{"formula": "MgY4ScIr2", "sg": "R-3m", "xc": "PBE", "atomic volume [Å³/atom]": 22.8}
{"formula": "Ga4Se3S", "sg": "P3m1", "xc": "PBE+D3(BJ)", "atomic volume [Å³/atom]": 23.6}
{"formula": "Ga2SeS", "sg": "R3m", "case": "at 6 GPa", "xc": "PET-OMat-S+D3(BJ) (machine-learned potential)", "atomic volume [Å³/atom]": 20.3}
{"formula": "Sn2In2Cu", "sg": "C2/c", "case": "uniaxially strained by -1.5% along [010]", "xc": "PBEsol", "atomic volume [Å³/atom]": 22.6}
{"formula": "Fe3TcHf2", "sg": "P63/mmc", "xc": "PBE", "atomic volume [Å³/atom]": 14.7}
{"formula": "BaHg", "sg": "Pm-3m", "case": "-1% biaxial strain in the (001) plane", "xc": "PET-OMat-S (machine-learned potential)", "atomic volume [Å³/atom]": 37.2}
{"formula": "Mo3WTaP5", "sg": "P3m1", "xc": "PBEsol", "atomic volume [Å³/atom]": 14.4}
{"formula": "BSbO4", "sg": "P3121", "xc": "PBE", "atomic volume [Å³/atom]": 12.1}
{"formula": "bismuth chromite", "sg": "R32", "xc": "r2SCAN", "atomic volume [Å³/atom]": 12.8, "measured": "BiCrO3 (C2/c): volume 11.78 Å³/atom (7 K, diffraction)"}
{"formula": "wurtzite cuprous chloride", "sg": "P63mc", "case": "-1.5% biaxial strain parallel to (0001)", "xc": "PET-OMat-S (machine-learned potential)", "atomic volume [Å³/atom]": 19.4, "measured": "unstrained CuCl (P63mc): volume 21.25 Å³/atom (diffraction)"}
{"formula": "Ga2B3N3P2", "sg": "Cm", "xc": "PET-MAD-S 1.6 (machine-learned potential)", "atomic volume [Å³/atom]": 10.3}
{"formula": "V2GdLaO6", "sg": "P4/mmm", "case": "at 4 GPa", "xc": "r2SCAN", "remark": "not the ground state; doubtful", "atomic volume [Å³/atom]": 11.4}
{"formula": "MoSi4C5", "sg": "P3m1", "xc": "GFN1-xTB (tight binding)", "atomic volume [Å³/atom]": 11.8}
{"formula": "barium manganese trioxide", "sg": "P63mc", "xc": "PBEsol", "remark": "not the ground state", "atomic volume [Å³/atom]": 13.5, "measured": "BaMnO3 (P63/mmc): volume 13.03 Å³/atom (diffraction)"}
{"formula": "In4PAs2Sb", "sg": "Amm2", "case": "+1.6% uniaxial strain along [010]", "xc": "PBE", "atomic volume [Å³/atom]": 30.7}
{"formula": "molybdenum monophosphide", "sg": "P-6m2", "case": "-3% biaxial strain parallel to (10-10)", "xc": "revPBE", "atomic volume [Å³/atom]": 14.2, "measured": "unstrained MoP (P-6m2): volume 14.35 Å³/atom (diffraction)"}
{"formula": "palladium monogermanide", "sg": "P63/mmc", "xc": "r2SCAN", "atomic volume [Å³/atom]": 16.8, "measured": "PdGe (Pnma): volume 15.75 Å³/atom (diffraction)"}
{"formula": "ordered Ge0.625Sn0.375", "sg": "P3m1", "case": "uniaxially strained by -3.6% along [0001]", "xc": "PET-OMat-S (machine-learned potential)", "atomic volume [Å³/atom]": 27.9}
{"formula": "Cd2FeGeO5", "sg": "P4/nmm", "xc": "PBE+U", "atomic volume [Å³/atom]": 13.5}
{"formula": "ordered Mg0.5Cd0.25Zn0.25Se", "sg": "P4/mmm", "case": "-1.5% biaxial strain parallel to (110)", "xc": "r2SCAN", "atomic volume [Å³/atom]": 20.4}
{"formula": "zinc(II) oxide", "sg": "P4/mmm", "xc": "rev-vdW-DF2", "remark": "doubtful", "atomic volume [Å³/atom]": 14.4, "measured": "ZnO (P63mc): volume 11.90 Å³/atom (293 K, diffraction)"}
{"formula": "potassium iodide", "sg": "P63/mmc", "case": "at 2 GPa", "xc": "MACE-MPA-0 (machine-learned potential)", "atomic volume [Å³/atom]": 40.0, "measured": "KI (Fm-3m) at ambient pressure: volume 43.78 Å³/atom (diffraction)"}
{"formula": "PbZrO3", "sg": "Amm2", "case": "+2% uniaxial strain along [010]", "xc": "PBE", "atomic volume [Å³/atom]": 15.1, "measured": "unstrained PbZrO3 (Amm2): volume 14.36 Å³/atom (diffraction)"}
{"formula": "ruthenium monosilicide", "sg": "F-43m", "xc": "PET-OMAD-S (machine-learned potential)", "atomic volume [Å³/atom]": 18.1}